DFT results

Q: What does r²SCAN+U give for Ba2V3O9 (P21)?
A: The volume is 14.9 Å³/atom.
Measurements on it find a volume of 14.70 Å³/atom (diffraction).

Q: What does r²SCAN+U give for Rb2TiO3 (C2/m) (no spin)?
A: The volume is 20.3 Å³/atom.

Task: estimate the r²SCAN result for CsCaAcTe3 (Cmcm).
Answer: volume 46.4 Å³/atom

Task: estimate the GGA-PBEsol result for TlAu3Se2 (C2/m).
Answer: volume 26.5 Å³/atom

Q: What does r²SCAN+rVV10 give for orthorhombic potassium niobium vanadium oxide (KNbV2O8) (Pnma, No. 62)?
A: The volume is 13.4 Å³/atom.

Task: estimate the r²SCAN+U result for orthorhombic cerium scandium protactinium oxide (CeScPaO6) (Cmcm, No. 63).
Answer: volume 12.4 Å³/atom

Task: estimate the r²SCAN+U result for rhombohedral magnesium iron technetium oxide (Mg2FeTcO6) (R3, No. 146).
Answer: volume 10.3 Å³/atom

Q: What does r²SCAN+rVV10 give for MgMn2Bi2 (P42/nnm)?
A: The volume is 28.1 Å³/atom.

Q: What does r²SCAN give for trigonal lithium strontium europium phosphide (Li2SrEuP2) (P-3m1, No. 164)?
A: The volume is 21.5 Å³/atom.

Q: What does r²SCAN+rVV10 give for tetragonal cesium sodium holmium iodide (Cs2NaHoI6) (I4/m, No. 87)?
A: The volume is 43.8 Å³/atom.

Task: estimate the GGA-PBE result for TiVF6 (P-31c).
Answer: volume 13.0 Å³/atom

Task: estimate the r²SCAN result for orthorhombic chromium nickel silicide (CrNiSi) (Imma, No. 74).
Answer: volume 11.9 Å³/atom

Task: estimate the r²SCAN result for CrS (C2/c).
Answer: volume 16.7 Å³/atom
In experiments on CrS (P63/mmc), the volume is 14.81 Å³/atom (diffraction).

Q: What does r²SCAN give for tetragonal potassium lithium lead oxide (KLi3PbO4) (I4/m, No. 87)?
A: The volume is 12.8 Å³/atom.
Measurements on KLi3PbO4 (P-1) find a volume of 12.34 Å³/atom (diffraction).

Q: What does r²SCAN+U give for triclinic iron hafnium fluoride (FeHfF6) (P-1, No. 2)?
A: The volume is 15.2 Å³/atom.

Task: estimate the r²SCAN result for hexagonal K-Pt-Cu-Ag compound KPt3CuAg (P6/mmm, No. 191).
Answer: volume 18.4 Å³/atom